With SCAN, we obtain for LaO3Y (R-3) (at 3 GPa) a volume of 15.5 Å³ per atom.
Calculations on Y2InC (P63/mmc) with HSE06 yield a volume of 23.0 Å³ per atom.
With r²SCAN+D3(BJ), we obtain for Br3CF3Ge (C2/m) (at 3 GPa) a calculated smallest direct gap of 3.684 eV.
Calculations on Ta5Ga3 (I4/mcm) (+1.6% biaxial strain in the (110) plane, other dimensions held) with r2SCAN (remark: doubtful) yield an energy relative to the unstrained cell of 11.38 meV/atom.
With GAM, we obtain for C10H12Cl2CuN4O2 (P-1) a calculated band gap of 0.54 eV.
Calculations on Ge2H6O2S (Cmcm) (-2.25% uniaxial strain along [010], other dimensions held) with TPSS (remark: doubtful) yield a hole mass (harmonic mean over directions) of 1.554 m_e.
Calculations on L12 Ni3Pt (Pm-3m) with r2SCAN yield a volume of 11.9 Å³ per atom.
With LDA, we obtain for a sheet of Sn2SeTe (-1% biaxial strain in its plane) an electron affinity of 3.73 eV.
With PET-OMat-S (machine-learned potential), we obtain for Ag2BaGeS3Se (P21) (-1% biaxial strain in the (100) plane) an energy relative to the unstrained cell of 0.842 meV/atom and a mean in-plane stress, positive in tension of -0.539 GPa.
With HSE06, we obtain for As3In7P3Sb (Imm2) (+1.12% shear strain between [100] and [001]) a calculated band gap of 0.51 eV.
When FeNiPt2 (ferronickelplatinum, P4/mmm) is measured, the density is 15.39 g/cm³. Calculations on FeNiPt2 (Imm2) with PBEsol yield a density of 15.86 g/cm³, a mean distance to the nearest neighbour of 2.471 Å, a lattice constant a of 2.758 Å, a lattice constant b of 4.349 Å, a lattice constant c of 8.809 Å and a mean distance from the Ni site to its 2 nearest neighbours of 2.357 Å.
In the lab, Li3O4V (Pmn21) shows an optical gap of 3.87 eV (single crystal, UV-visible transmission edge). With evGW0@r²SCAN, we obtain for Li3O4V (I-43m) a calculated smallest direct gap of 5.279 eV.
With r2SCAN, we obtain for BiGa2Sb (P-4m2) (P-4m2 order with 67% unlike pairs) a lattice constant a of 4.421 Å, a lattice constant c of 24.91 Å, a density of 6.417 g/cm³ and a mean distance to the nearest neighbour of 2.691 Å.
With GW (G0W0@r²SCAN), we obtain for ordered Pb2CdTe0.5S0.5Se2 (C2) (+0.8% biaxial strain in the (100) plane) a calculated band gap of 0.85 eV.
Calculations on GeMg4O5 (I4/mmm) with mBJ (remark: doubtful) yield a reflectance at 589 nm of 13.34 %.
With HSE12s, we obtain for Au2ZnSiS2Te2 (C2) a calculated band gap of 2.02 eV.
With r2SCAN, we obtain for Ni3AgCu2In2 (R3m) a volume of 13.9 Å³ per atom.
Calculations on Ag3Cl7Hf (Cm) with HSE06 yield a calculated smallest direct gap of 4.164 eV.
With optB88-vdW, we obtain for In2Pb2Po2S3 (P-3m1) (+1.6% biaxial strain in the (0001) plane) a density of states within about 0.2 eV of the Fermi level of 0.077 states/eV per atom.
Calculations on Ba3Sn5 (Cmcm) (+3% biaxial strain in the (001) plane) with r2SCAN yield a longest distance from Ba to its first shell of neighbours of 4.050 Å and a strain normal to the (001) plane of -1.421 %.
With PBEsol, we obtain for MnPd3Zn4 (P4/mmm) (+2% biaxial strain in the (001) plane) a lattice constant a of 3.114 Å, a lattice constant c of 11.33 Å, a density of 9.606 g/cm³, a mean distance to the nearest neighbour of 2.613 Å, a shortest distance from Mn to its first shell of neighbours of 2.598 Å and a longest distance from Mn to its first shell of neighbours of 3.114 Å.
Calculations on KNaRbSb (P-3m1) with PET-MAD-S 1.6+D3(BJ) (machine-learned potential) yield an elastic constant C44 of 9.07 GPa, a Poisson's ratio (Hill average) of 0.203, a longitudinal speed of sound in a polycrystal of 3.107 km/s, a transverse speed of sound in a polycrystal of 1.896 km/s and an elastic Debye temperature of 184.7 K.
Calculations on BNaSe2 (I-42d) with EV93 yield a hole mass (harmonic mean over directions) of 0.434 m_e.
Calculations on HfPo (Fm-3m) with PET-MAD-S 1.6 (machine-learned potential) (remark: without LO-TO splitting) yield a top optical phonon of 125 cm⁻¹.
Measurements on AuBiCa (F-43m) find a volume of 26.80 Å³/atom (diffraction). Calculations on AuBiCa (P63/mmc) with SevenNet-0 (machine-learned potential) yield a volume of 28.1 Å³ per atom.
With PBEsol, we obtain for Au2CuSn (Fm-3m) a volume of 17.3 Å³ per atom.
Calculations on PdGe2 (C2/m) with PET-OMat-S (machine-learned potential) yield a volume of 18.2 Å³ per atom.
Calculations on Tl2MnSiSe4 (I-42m) with HSE06 yield a hole mass (harmonic mean over directions) of 0.641 m_e and a largest spin moment on one atom of 4.560 μB.
With LDA, we obtain for S2Ti (P63/mmc) a density of states within about 0.2 eV of the Fermi level of 0.388 states/eV per atom.
With HSE06, we obtain for ordered In0.5Al0.5P0.5As0.5 (P3m1) a calculated smallest direct gap of 1.594 eV.
With r2SCAN, we obtain for Gd2B3C2 (Cmmm) (-0.75% uniaxial strain along [001]) a volume of 12.4 Å³ per atom.
Calculations on Ti2SnHfS8 (P3m1) with HSE06 yield a mean electron mass of 0.86 electron masses.